Computed values

| crystal | space group | system | theory | remark | maximum zone-center phonon frequency (no LO-TO splitting) [cm-1] | expt. |
|---|---|---|---|---|---|---|
| Ag2GaAlS4 | I-4 | - | GGA-PBEsol | without LO-TO splitting | 425 | - |
| Cd1 Pb1 Se2 | #166 | - | MACE-MPA-0 (machine-learned potential) | without LO-TO splitting | 140 | - |
| As2 Ga5 In1 Sb4 | #156 | - | PET-MAD-S 1.6 (machine-learned potential) | without LO-TO splitting | 256 | - |
| B1 C2 N1 | #25 | -1.5% (100) biaxial strain | GGA-PBE | without LO-TO splitting | 1259 | - |
| Ag1 Au2 Ni1 Sn4 | #10 | - | SevenNet-l3i5 (machine-learned potential) | without LO-TO splitting | 177 | - |
| Br1 F6 Rb1 | #148 | in the CsBrF6 lattice | vdW-DF-C09 | without LO-TO splitting | 518 | unstrained Br1 F6 Rb1 (R-3): highest zone-centre phonon = 564 cm⁻¹ (powder, Raman spectroscopy at room temperature) |
| Mo1 O6 W1 | #4 | - | PET-OMat-S (machine-learned potential) | without LO-TO splitting | 957 | - |
| Cd1 Hg1 Mg1 Te3 | #156 | - | r²SCAN | without LO-TO splitting | 254 | - |
| Al2 N1 P1 | #156 | -2.4% axial strain in the [1-100] direction | PET-OMAD-S (machine-learned potential) | without LO-TO splitting | 625 | - |
| Mo3 S8 W1 | #187 | - | PET-OMat-S+D3(BJ) (machine-learned potential) | without LO-TO splitting | 461 | - |
| vacancy-ordered double perovskite Cs2PtCl6 | - | -0.5% axial strain in the [111] direction | GGA-PBEsol | without LO-TO splitting | 333 | unstrained Cs2PtCl6 (Fm-3m): highest zone-centre phonon = 338.9 cm⁻¹ (low-temperature Raman) |
| Cl6 Ge1 Sn1 Tl2 | #123 | - | PET-MAD-S 1.6 (machine-learned potential) | without LO-TO splitting | 249 | - |